Calculated properties

LiGe2N3 in Cmc21 / LDA / effective mass of electrons: 0.32 m0
Al₂NI in P6̄m2 / rVV10 / DOS near EF (about ±0.2 eV): 0.182 states/eV per atom
TiSiO4 in P-3m1 / MACE-MPA-0 (machine-learned potential) / Voigt–Reuss–Hill shear modulus: 27.17 GPa / E_Hill: 75.32 GPa / stiffness matrix element C11: 141.2 GPa / stiffness matrix element C12: 82.81 GPa / stiffness matrix element C13: 86.22 GPa / stiffness matrix element C33: 218.9 GPa
ordered Sn₀.₂₅Si₀.₇₅C in P4̄3m / PBEsol+SOC / hole conductivity effective mass (directional harmonic mean): 0.602 m0
magnesium tin nitride (MgSnN₂) in R3m / HSE06 / computed minimum direct band gap: 0.733 eV; vs observed: MgSnN2 (alloy, Fm-3m): band gap = 2.3 eV
Bi2CS in Cm / SevenNet-l3i5 (machine-learned potential) (remark: doubtful: this method may have relaxed the cell to another structure than the given one) / V/N: 21.2 Å³/atom
ordered Cd₀.₅Hg₀.₅Te in Cm, Cm atomic arrangement with 56% mixed pairs / MACE-MPA-0 (machine-learned potential) / V/N: 36.9 Å³/atom
SrCaRu2O6 in I-42m / LDA / net spin moment: 0.25 μB/atom
ScGaO₃ in R3c / rSCAN / computed energy band gap: 4.56 eV
Cu4GeSiO8 in P3m1 / SevenNet-l3i5 (machine-learned potential) / V/N: 11.0 Å³/atom
Ta3Mo in P4/mmm, -1.5% biaxial strain in the (001) plane / LDA / V/N: 16.4 Å³/atom
CoNiSi4 in C2/m / PET-OMAD-S (machine-learned potential) / V/N: 12.7 Å³/atom
L12 La₃In in Pm3̄m, +2% biaxial strain in (110), no Poisson relaxation / MACE-MPA-0 (machine-learned potential) (remark: without LO-TO splitting) / highest Γ-point phonon frequency: 85 1/cm
ZrWGe₂Si₂ in C2 / RPBE (remark: doubtful: it includes the strain energy of another functional's geometry) / formation energy: -0.21 eV atom⁻¹
Al₃B₅As₈ in Cm / revTPSS / computed energy band gap: 0.00 eV
selenium (Se) in P3₁21, sheared by +2.4% between the [0001] and [112̄0] axes / PBE+D3(BJ) / computed minimum direct band gap: 0.464 eV; vs observed: unstrained Se (P3221): smallest direct gap = 1.95 eV (at an unstated temperature)